First-principles data

According to PBEsol, Ga$_3$AlAs$_3$Sb (P3m1) has a bulk modulus B of 62 GPa.

At the r2SCAN+D3(BJ) level, Mo$_4$S$_7$Se (Cm) (+1.6% isotropic strain within the (100) plane) shows a volume of 18.7 Å³/atom.

According to PBE+SOC, Rh has a density of states N(E) averaged over approximately E$_F$ ± 0.2 eV of 1.298 states/eV per atom and a mean Fermi speed of 5.985 10⁵ m/s.

According to PBE, Fe2RuNiB2 (Fmm2) has a volumetric mass density of 8.392 g/cm³, a mean distance to the closest neighbouring atom of 2.190 angstrom, a lattice parameter a of 4.345 angstrom, a b of 7.216 angstrom, a unit cell dimension c of 7.399 angstrom and an avg. NN distance at the Ru site (15 neighbors) of 2.551 angstrom.

At the PBE level, Ca$_2$TiCrO$_6$ (P4/mmm) (pressurized to 4 GPa) shows a net magnetic moment μ of 0.20 μB per atom.

At the r2SCAN level, LuGa$_2$AlS$_6$ (R3) shows a heat of formation of -1.16 eV per atom.

At the r2SCAN+rVV10 level, PdTe$_2$ (P$\bar{3}$m1) shows a volume of 24.6 Å³/atom. Experimentally, it has a volume of 23.90 Å³/atom (113 K, diffraction).

At the PBE level, CsZrCl$_3$ (P6$_3$/mmc) shows a volumetric mass density of 3.602 g/cm³, a mean distance to the closest neighbouring atom of 2.858 angstrom, a lattice parameter a of 7.920 angstrom, a unit cell dimension c of 5.609 angstrom and an avg. NN distance at the Zr site (8 neighbors) of 2.700 angstrom.

At the r2SCAN level, SrSi (Pnma) shows a volume of 27.6 Å³/atom. Experimentally, SrSi (Cmcm) has a volume of 27.64 Å³/atom (diffraction).

At the PBEsol level, K$_5$AgSe$_3$ (P$\bar{6}$2m) (-1.5% isotropic strain within the (0001) plane) shows a strain energy E$_s$ of 2.911 meV atom⁻¹ and a half-trace of the in-plane stress tensor (compression negative) of -0.872 GPa.

At the SCAN level, Pd$_2$IrPtGe$_4$ (Pm) shows a density of states N(E) averaged over approximately E$_F$ ± 0.2 eV of 0.279 states/eV per atom.

According to PBE+D3, orthorhombic ZnGeN$_2$ (-2% isotropic strain within the (001) plane) has an electron band mass of 0.18 mₑ.

According to MACE-MPA-0 (machine-learned potential), Hf$_3$SiO$_8$ (Immm) has a heat of formation of -3.37 eV per atom.

At the LDA level, Cs$_2$CdPbBr$_6$ (P4/mmm) shows a computed E$_{gap}$ of 0.58 eV.

According to PET-OMAD-S (machine-learned potential), W$_6$ZnSiSe$_6$ (P$\bar{6}$) has a volume of 18.4 Å³/atom.

At the PET-OMat-S (machine-learned potential) level, Ti4Si3Ge (Pmmm) (-1% biaxial strain in the (010) plane) shows a volume of 15.0 Å³/atom.

At the BKS (force field) level, high quartz (SiO$_2$) (+1.5% isotropic strain within the (10$\bar{1}$0) plane) shows a volume of 14.0 Å³/atom. In experiments on unstrained SiO2 (P6222), the volume is 13.23 Å³/atom (diffraction).

At the r2SCAN level, TiTaN (Cmmm) shows a density of states N(E) averaged over approximately E$_F$ ± 0.2 eV of 0.524 states/eV per atom.

At the MACE-MPA-0 (machine-learned potential) level, SnSiO$_4$ (Pnc2) shows a bulk modulus B of 136 GPa.

According to PBEsol, Cs$_2$TeBr$_3$I$_3$ (R3m) (remark: doubtful) has a hole eff. mass (directional harmonic avg.) of 1.364 mₑ.

At the PET-OMAD-S (machine-learned potential) level, ZrTi4Nb3N8 (R3m) (+3% uniaxial strain along [0001]) shows a volume of 10.2 Å³/atom.

According to r2SCAN, MnCoPt3Ni3 (P-4m2) (remark: doubtful: it includes the strain energy of another functional's geometry) has a heat of formation of -0.27 eV per atom.

At the GW (G₀W₀@PBE) level, hexagonal InGaO3 (P63/mmc) (+1.5% uniaxial strain along [0001]) shows a computed minimum direct band gap of 3.066 eV. When unstrained InGaO3 (β-Ga2O3 type, C2/m) is measured, the band gap is 3.3 eV (approximate).

According to PET-MAD-S 1.6+D3(BJ) (machine-learned potential), Te-I (-1.5% isotropic strain within the (11$\bar{2}$0) plane) has a lowest optical phonon frequency at Γ (imaginary shown as negative) of 86.96 cm⁻¹.

According to SevenNet-l3i5 (machine-learned potential), AlWN$_2$ (P6$_3$/mmc) has a bulk modulus B of 291 GPa.

At the GW (G₀W₀@PBE) level, GaSBr (Pmmn) (uniaxial strain ε = -1.2% along [010]) shows a computed minimum direct band gap of 2.365 eV.

According to PBEsol, BaK$_2$S$_2$ (P$\bar{3}$m1) (uniaxial strain ε = +0.5% along [11$\bar{2}$0]) (remark: doubtful) has a hole eff. mass (directional harmonic avg.) of 2.461 mₑ.

According to PBEsol, FePtNi6 (P4/mmm) has a density of states N(E) averaged over approximately E$_F$ ± 0.2 eV of 1.237 states/eV per atom, a spin polarization around the Fermi energy of -62.78 % and a maximum local spin moment of 2.780 Bohr magnetons.

According to LDA, Hf$_3$Ta$_3$C$_4$Ge$_2$ (P3m1) has a density of states N(E) averaged over approximately E$_F$ ± 0.4 eV of 0.500 states/eV per atom.

At the PBE level, Na$_2$ZnSi$_2$O$_6$ (Fdd2) (uniaxial strain ε = +1.5% along [010]) shows a lattice parameter a of 7.196 angstrom, a b of 21.98 angstrom, a unit cell dimension c of 7.494 angstrom, a volumetric mass density of 2.954 g/cm³, a mean distance to the closest neighbouring atom of 1.785 angstrom and a min. Zn–1NN distance of 1.963 angstrom. In experiments on Na2ZnSi2O6 (Fdd2), a = 7.12, b = 21.503, c = 7.4 Å (diffraction, on the paper's own axes). In experiments on unstrained Na2ZnSi2O6 (zinc chkalovite, Fdd2), the density is 3.1 g/cm³.

According to PBE, Ga$_3$AlAs$_4$ (P3m1) (pressurized to 1 GPa) has a lattice parameter a of 4.041 angstrom, a unit cell dimension c of 13.30 angstrom, a volumetric mass density of 4.729 g/cm³, a mean distance to the closest neighbouring atom of 2.478 angstrom, a min. Al–1NN distance of 2.471 angstrom and a d$_{max}$ from Al to its first coordination shell of 2.481 angstrom.

At the PET-OMAD-S (machine-learned potential) level, TaTiSi$_2$ (Cmmm) (remark: without LO-TO splitting) shows a highest phonon wavenumber at q = 0 (without LO–TO splitting) of 389 cm⁻¹.